DFT results

With DFT-PBEsol, we obtain for Cu3Zn2Al5 in Cm (+1.2% uniaxial strain along [001]) a volume of 15 Å³/atom. With GFN1-xTB (tight binding), we obtain for AlB<sub>5</sub>P<sub>6</sub> in #8 (ε_[100] = -1.6%, uniaxial) a volume of 13 Å³/atom. Calculations on InGa<sub>2</sub>Sb<sub>3</sub> in #8 (Cm-type order, 44% pairs of dissimilar atoms) with SevenNet-0 (machine-learned potential) yield a volume of 32 Å³/atom. With DFT-PBE, we obtain for Cd<sub>6</sub>S<sub>3</sub>SeTe<sub>2</sub> in #156 a volume of 30 Å³/atom. With PET-OMat-S+D3(BJ) (machine-learned potential), we obtain for MoSTe in R3m (+2.4% biaxial strain in the (0001) plane) a volume of 21 Å³/atom. Calculations on AlB<sub>3</sub>N<sub>4</sub> in #25 with GFN1-xTB (tight binding) (remark: doubtful: it relaxed to a cell whose proportions differ from the given one's by over 8%) yield a volume of 12 Å³/atom. Calculations on monoclinic Na<sub>2</sub>CO<sub>3</sub> with DFT (LDA) yield a volume of 11 Å³/atom. As measured, it has a volume of 11.39 Å³/atom (110 K, diffraction). With PET-OMAD-S (machine-learned potential), we obtain for ordered Cd<sub>0.75</sub>Zn<sub>0.25</sub>Te in #8 (under biaxial strain of -1.5% in the (001) plane) a volume of 32 Å³/atom.